Simulation summary

Task: estimate the PBEsol result for TaNb in Cmmm.
Answer: mean density of states in a window of roughly ±0.2 eV centred on EF 1.380 states/eV per atom and average Fermi velocity 5.454 10⁵ m/s

Q: What does LDA give for BiFeO3 in R3c (+2% biaxial strain in the (10-10) plane, other dimensions held)?
A: The mean density of states in a window of roughly ±0.2 eV centred on EF is 0.668 states/eV per atom, the near-EF spin polarization is -62.62 %, the highest spin moment of any atom is 2.284 μ_B and the mean biaxial stress (tension positive) is 5.452 GPa.
Measurements on BiFeO3 (R3c) find an ordered moment of 3.9 μB (for Fe, give or take 0.2, including the spin that spreads onto neighbouring oxygen, at 5 K, by inelastic neutron scattering, on a single crystal).

Task: estimate the r²SCAN+D4 result for Sb2AlP2As in P3m1, No. 156 (on the lattice of In2AlP2As).
Answer: mean density of states in a window of roughly ±0.2 eV centred on EF 0.532 states/eV per atom

Task: estimate the PBEsol result for MoTi2NbN4 in P2/m (on the lattice of ZrTi2NbN4).
Answer: mean density of states in a window of roughly ±0.2 eV centred on EF 0.501 states/eV per atom

Task: estimate the LDA result for MoFe2B4 in Immm, No. 71 (+2.25% biaxial strain in the (100) plane, other dimensions held).
Answer: mean density of states in a window of roughly ±0.2 eV centred on EF 0.569 states/eV per atom, near-EF spin polarization -59.80 % and highest spin moment of any atom 0.744 μ_B

Q: What does PBEsol give for TaNbW2 in P2/m (-1% biaxial strain in the (001) plane)?
A: The mean density of states in a window of roughly ±0.2 eV centred on EF is 0.667 states/eV per atom, the E_strain is 3.339 meV atom⁻¹ and the mean biaxial stress (tension positive) is -3.176 GPa.

Task: estimate the PBE+D3(BJ) result for NbWSSe3 in P3m1 (-1% biaxial strain in the (0001) plane).
Answer: mean density of states in a window of roughly ±0.2 eV centred on EF 0.463 states/eV per atom

Task: estimate the LDA result for Ru2IrNi in P2/m, No. 10 (at 5 GPa).
Answer: mean density of states in a window of roughly ±0.2 eV centred on EF 1.164 states/eV per atom and average Fermi velocity 4.043 10⁵ m/s